orthorhombic CsMgCuSe₂ (space group Cmme); DFT (PBEsol); static dielectric constant ε0 9.5
tetragonal Mg₂HfZr₇Zn₂ (space group I4mm), +3% uniaxial strain along [001], other dimensions held; r2SCAN meta-GGA; lowest zone-center optical phonon frequency (negative if imaginary) 72.83 1/cm
rhombohedral KNa₂Cu₃P₂ (space group R3̄m); HSE06 hybrid DFT; E_form -0.42 eV/atom
Al2Ir (space group C2/m), on the lattice of Al2Cu; r2SCAN+SOC; electronic density of states near the Fermi level (within about 0.2 eV) 0.349 states/eV per atom
rhombohedral Sn₂AsTe (space group R3̄m); MACE-MPA-0 (machine-learned potential); lowest zone-center optical phonon frequency (negative if imaginary) 35.93 1/cm
monoclinic Zr₂SnS₆ (space group C2/m); r2SCAN+D3(BJ); ρ_calc 3.959 g/cc; nearest-neighbor distance averaged over all atoms 2.533 angstrom; a-axis length 19.19 angstrom; unit-cell parameter b 3.659 angstrom; lattice parameter c 5.896 angstrom; conventional-cell β 90.74 degrees
tetragonal Mn₆FeCoNi₄ (space group I4/mmm); DFT (PBEsol); enthalpy of mixing ΔH_mix from the P4/mmm end members Mn₃FeNi₂ and Mn₃CoNi₂ 2.576 meV atom⁻¹; polycrystalline Poisson's ratio ν (Hill average) 0.312; longitudinal wave speed cL in a polycrystal 6.004 km s⁻¹; transverse elastic wave velocity in the polycrystal 3.140 km s⁻¹; θD^el 463.3 K
rhombohedral GePb₈C (space group R3m); r2SCAN+rVV10; electronic density of states near the Fermi level (within about 0.2 eV) 0.320 states/eV per atom
orthorhombic Lu₂AlSi₂ (space group Immm); DFT (PBEsol) (remark: without LO-TO splitting); maximum zone-center phonon frequency (no LO-TO splitting) 402 1/cm
trigonal Pb₂CdSe₃ (space group P3̄m1); DFT-LDA; me* 0.21 m_e
monoclinic Pb₃Sn₂HgTe₆ (space group C2/m); r2SCAN meta-GGA (remark: without LO-TO splitting); maximum zone-center phonon frequency (no LO-TO splitting) 111 1/cm
trigonal Ca₃Cu₂Zn₂P₄ (space group P3̄m1); DFT (PBEsol) (remark: without LO-TO splitting); maximum zone-center phonon frequency (no LO-TO splitting) 314 1/cm
rhombohedral Ba₃Mg₃Sb₂AsH₃ (space group R3); PET-MAD-S 1.6 (machine-learned potential); E_form -0.94 eV/atom
rhombohedral ZrNb₄VN₆ (space group R3); PBEsol+DMFT; largest long-lived d-shell local moment in the paramagnetic state 0.312 μ_B; largest unscreened (instantaneous) d-shell local moment 1.708 μ_B; ratio of the quasiparticle effective mass to the band mass 1.202
tetragonal MgSc₂InN (space group P4/mmm); HSE06 hybrid DFT; electronic density of states near the Fermi level (within about 0.2 eV) 0.087 states/eV per atom
Hf3CO2 (space group Immm); DFT (PBEsol); E_form -1.95 eV/atom
trigonal Ti₂W (space group P3̄m1); DFT (PBEsol); ρλ figure of merit for basal-plane transport 8.749 10⁻¹⁶ Ω m²; product of resistivity and electron mean free path along the c direction 4.495 10⁻¹⁶ Ω m²
trigonal C₂V₃Mo (space group P3̄m1); RPA@r2SCAN; E_form -0.41 eV/atom
orthorhombic Mn₃Ga₂Al (space group Cmmm), +1.5% shear strain between [010] and [001]; HSE06 hybrid DFT; net spin moment 2.04 μ_B/atom
Y3Co2Ga (space group P4/mmm); HSE03 (remark: without LO-TO splitting); maximum zone-center phonon frequency (no LO-TO splitting) 183 1/cm
monoclinic Rb₆H₄IBr (space group C2/m); HLE16 (remark: doubtful); directionally averaged hole effective mass (harmonic mean) 5.634 m_e
NbSe2 (space group P42/mnm), at 2.5 GPa; SevenNet-0 (machine-learned potential); lowest zone-center optical phonon frequency (negative if imaginary) 35.16 1/cm
Cu2ZnSiS4 (space group Pc), -0.75% biaxial strain in the (001) plane; r2SCAN meta-GGA; theoretical energy gap 2.17 eV; vs experiment: unstrained Cu2ZnSiS4 (wurtz-stannite, Pmn21): band gap 2.97 eV (300 K, indirect)
orthorhombic RuGa₂ (space group Fddd), +1.5% biaxial strain in the (001) plane; PBEsol on HSE06 bands+SOC; mean mobility of electrons over crystal directions at 300 K 12.36 cm²/Vs; average electron mobility in the strained plane at 300 K 11.06 cm²/Vs; μe at 300 K (⊥ strained plane) 14.96 cm²/Vs; hole mobility at 300 K averaged over x, y and z 588.3 cm²/Vs; mean in-plane hole mobility at 300 K (plane of strain) 596.5 cm²/Vs; mobility of holes along the normal to the strained plane at T = 300 K 572.1 cm²/Vs; vs experiment: RuGa2 (Fddd): hole mobility 129 cm²/(V s) (polycrystal, 95% dense, 1.1e+18 carriers per cm³, 300 K, Hall mobility, Hall effect)
Sc6SiGeC2 (space group Fm-3m), +0.8% biaxial strain in the (001) plane; v2-sregTM; electronic density of states near the Fermi level (within about 0.2 eV) 0.478 states/eV per atom
tetragonal Nb₃Pt₄ (space group I4/mmm); LAK; electronic density of states near the Fermi level (within about 0.2 eV) 0.551 states/eV per atom
rhombohedral InGaO₃ (space group R3c), -0.75% biaxial strain in the (0001) plane; DFT (PBEsol) (remark: without LO-TO splitting); maximum zone-center phonon frequency (no LO-TO splitting) 642 1/cm
tetradymite-type Bi₂Te₂Se, +1.5% uniaxial strain along [1-100]; evGW@r2SCAN; theoretical energy gap 0.61 eV; vs experiment: Bi2Te2Se (R-3m): band gap 0.3 eV (n-type)
tetragonal ordered Sc₀.₅Ga₀.₅N (space group P4/nmm), on the lattice of ScInN2; DFT (PBEsol); theoretical energy gap 0.60 eV
trigonal Sc₂PdGa₃ (space group P3m1); DFT (PBEsol); theoretical energy gap 0.00 eV
monoclinic ordered SnS₁.₅Te₀.₅ (space group Pm); PET-OMat-S (machine-learned potential) (remark: doubtful: it includes the strain energy of another functional's geometry); E_form -0.26 eV/atom
triclinic AsCl₂Br (space group P1), at 2 GPa; rVV10; theoretical energy gap 1.98 eV